First-principles data

r2SCAN predicts that BaCo2O3 in I41/amd has a maximum magnetic moment on an individual atom of 0.91 μ_B, a μ0M of 0.00 T and a ferromagnetic stabilization energy relative to the lowest competing magnetic order of -35 meV per magnetic atom.
r2SCAN predicts that hexagonal HfNbMn3Fe in P6_3mc, no. 186 has a maximum magnetic moment on an individual atom of 2.52 μ_B, a μ0M of 0.00 T and an unsigned degree of spin polarisation at EF of 0.00 %.
r2SCAN gives triclinic Ba3MoOSe4 in P-1, no. 2 a maximum magnetic moment on an individual atom of 0.21 μ_B and a ferromagnetic stabilization energy relative to the lowest competing magnetic order of -11 meV per magnetic atom.
r2SCAN predicts that orthorhombic TaV2In in Cmcm, no. 63 has a maximum magnetic moment on an individual atom of 2.10 μ_B and a μ0M of 0.00 T.
r2SCAN predicts that triclinic BaAg2MnO6 in P-1, no. 2 has a maximum magnetic moment on an individual atom of 2.50 μ_B, a μ0M of 0.00 T and a ferromagnetic stabilization energy relative to the lowest competing magnetic order of -3 meV per magnetic atom.
r2SCAN predicts that triclinic K2Gd3YCl8 in P-1, no. 2 has a maximum magnetic moment on an individual atom of 7.19 μ_B, a μ0M of 0.00 T and a ferromagnetic stabilization energy relative to the lowest competing magnetic order of -43 meV per magnetic atom.
r²SCAN+rVV10 predicts that hexagonal iron(II) carbodiimide in P6_3/mmc, no. 194 has a maximum magnetic moment on an individual atom of 3.34 μ_B and a μ0M of 0.00 T.
r2SCAN predicts that tetragonal Sr2Mn2ZnAs2O2 in I4/mmm, no. 139 has a maximum magnetic moment on an individual atom of 3.89 μ_B, a μ0M of 0.00 T and a ferromagnetic stabilization energy relative to the lowest competing magnetic order of -502 meV per magnetic atom.
r²SCAN+rVV10 gives trigonal NiCo3S4 in P-3m1, no. 164 (remark: the magnetic order is undecided) a maximum magnetic moment on an individual atom of 0.08 μ_B, a μ0M of 0.00 T, an unsigned degree of spin polarisation at EF of 5 % and a ferromagnetic stabilization energy relative to the lowest competing magnetic order of 0.0 meV per magnetic atom.
r²SCAN+rVV10 gives triclinic WMo2O7 in P-1, no. 2 (remark: the magnetic order is undecided) a maximum magnetic moment on an individual atom of 0.16 μ_B, a μ0M of 0.00 T, an unsigned degree of spin polarisation at EF of 0.00 % and a ferromagnetic stabilization energy relative to the lowest competing magnetic order of -1 meV per magnetic atom.
r²SCAN+rVV10 gives Cr2Se2S in Pbcn a maximum magnetic moment on an individual atom of 2.84 μ_B, a μ0M of 0.76 T and a ferromagnetic stabilization energy relative to the lowest competing magnetic order of 25 meV per magnetic atom.
r2SCAN predicts that tetragonal V4ZnSi3 in I4/mmm, no. 139 has a maximum magnetic moment on an individual atom of 0.81 μ_B, a μ0M of 0.00 T, an unsigned degree of spin polarisation at EF of 0.00 % and a ferromagnetic stabilization energy relative to the lowest competing magnetic order of -14 meV per magnetic atom.
r2SCAN gives Co2PdIn2 in I4/mmm a maximum magnetic moment on an individual atom of 1.89 μ_B, a μ0M of 0.00 T, an unsigned degree of spin polarisation at EF of 0.00 % and a ferromagnetic stabilization energy relative to the lowest competing magnetic order of -14 meV per magnetic atom.
r2SCAN predicts that monoclinic BaMnSbSe4 in P2_1/c, no. 14 has a maximum magnetic moment on an individual atom of 3.65 μ_B, a μ0M of 0.00 T and a ferromagnetic stabilization energy relative to the lowest competing magnetic order of -36 meV per magnetic atom.
r2SCAN predicts that V5PdSb3 in P63/mcm (remark: the magnetic order is undecided) has a maximum magnetic moment on an individual atom of 2.31 μ_B, a μ0M of 0.34 T and an unsigned degree of spin polarisation at EF of 37 %.
r2SCAN predicts that La7B in P21/m has a maximum magnetic moment on an individual atom of 0.36 μ_B, a μ0M of 0.00 T and an unsigned degree of spin polarisation at EF of 2 %.
r2SCAN predicts that K3Mg3Mn2Zn7P9 in P3m1 has a maximum magnetic moment on an individual atom of 3.90 μ_B, a μ0M of 0.00 T and a ferromagnetic stabilization energy relative to the lowest competing magnetic order of -216 meV per magnetic atom.
r²SCAN+U predicts that tetragonal CuMgFeO3 in P4/nmm, no. 129 has a maximum magnetic moment on an individual atom of 3.45 μ_B, a μ0M of 0.00 T, an unsigned degree of spin polarisation at EF of 0.00 % and a ferromagnetic stabilization energy relative to the lowest competing magnetic order of -27 meV per magnetic atom.
r²SCAN+U predicts that triclinic Li2FeV(P2O7)2 in P1, no. 1 (remark: the magnetic order is undecided) has a maximum magnetic moment on an individual atom of 4.05 μ_B, a μ0M of 0.13 T and a ferromagnetic stabilization energy relative to the lowest competing magnetic order of -3 meV per magnetic atom.
r2SCAN predicts that orthorhombic Ba2CuCoN2 in Cmcm, no. 63 has a maximum magnetic moment on an individual atom of 1.43 μ_B, a μ0M of 0.00 T, an unsigned degree of spin polarisation at EF of 0.00 % and a ferromagnetic stabilization energy relative to the lowest competing magnetic order of -228 meV per magnetic atom.
r²SCAN+U+rVV10 gives triclinic V2OCl4 in P-1, no. 2 (remark: the magnetic order is undecided) a maximum magnetic moment on an individual atom of 1.53 μ_B, a μ0M of 0.33 T and a ferromagnetic stabilization energy relative to the lowest competing magnetic order of 0.0 meV per magnetic atom.
r²SCAN+rVV10 predicts that Ag5S3 in C2 (remark: the magnetic order is undecided) has a maximum magnetic moment on an individual atom of 0.07 μ_B, a μ0M of 0.00 T and an unsigned degree of spin polarisation at EF of 18 %.
r2SCAN gives monoclinic Y3NiHfN5 in C2/m, no. 12 (remark: the magnetic order is undecided) a maximum magnetic moment on an individual atom of 0.16 μ_B, a μ0M of 0.02 T and an unsigned degree of spin polarisation at EF of 24 %.
r²SCAN+rVV10 gives tetragonal Ca5MnBi2N2 in P4/mmm, no. 123 a maximum magnetic moment on an individual atom of 3.65 μ_B, a μ0M of 0.00 T and a ferromagnetic stabilization energy relative to the lowest competing magnetic order of -156.9 meV per magnetic atom.
r2SCAN gives orthorhombic Co4Ni3Pd in Amm2, no. 38 a maximum magnetic moment on an individual atom of 2.10 μ_B, a μ0M of 1.34 T, an unsigned degree of spin polarisation at EF of 52 % and a ferromagnetic stabilization energy relative to the lowest competing magnetic order of 95 meV per magnetic atom.
r2SCAN gives monoclinic CoSnGe in Pc, no. 7 a maximum magnetic moment on an individual atom of 1.04 μ_B, a μ0M of 0.00 T, an unsigned degree of spin polarisation at EF of 3 % and a ferromagnetic stabilization energy relative to the lowest competing magnetic order of -20 meV per magnetic atom.
r2SCAN gives tetragonal VMnH4 in P4/mmm, no. 123 a maximum magnetic moment on an individual atom of 3.23 μ_B, a μ0M of 0.00 T, an unsigned degree of spin polarisation at EF of 0.00 % and a ferromagnetic stabilization energy relative to the lowest competing magnetic order of -70 meV per magnetic atom.
r²SCAN+rVV10 gives triclinic BaIrO5 in P-1, no. 2 a maximum magnetic moment on an individual atom of 0.24 μ_B, a μ0M of 0.00 T and a ferromagnetic stabilization energy relative to the lowest competing magnetic order of -26 meV per magnetic atom.
r²SCAN+U+rVV10 gives triclinic Cu2ZnSi4CO12F2 in P-1, no. 2 (remark: the magnetic order is undecided) a maximum magnetic moment on an individual atom of 0.76 μ_B, a μ0M of 0.09 T and a ferromagnetic stabilization energy relative to the lowest competing magnetic order of -0.4 meV per magnetic atom.
r²SCAN+U gives triclinic BeTi11O20 in P-1, no. 2 a maximum magnetic moment on an individual atom of 0.65 μ_B, a μ0M of 0.00 T and a ferromagnetic stabilization energy relative to the lowest competing magnetic order of -24 meV per magnetic atom.
r2SCAN gives W2Mo2Mn in R-3m a maximum magnetic moment on an individual atom of 3.39 μ_B, a μ0M of 0.00 T, an unsigned degree of spin polarisation at EF of 0.00 % and a ferromagnetic stabilization energy relative to the lowest competing magnetic order of -110 meV per magnetic atom.
r²SCAN+U predicts that tetragonal iron(III) vanadate in I-4, no. 82 has a maximum magnetic moment on an individual atom of 3.78 μ_B, a μ0M of 0.00 T and a ferromagnetic stabilization energy relative to the lowest competing magnetic order of -19.4 meV per magnetic atom. Measurements on FeVO4 (P-1) find an ordered moment of 4.51 μB (for Fe, the largest of three sites, along the ellipse's major axis, at 2 K, by neutron diffraction).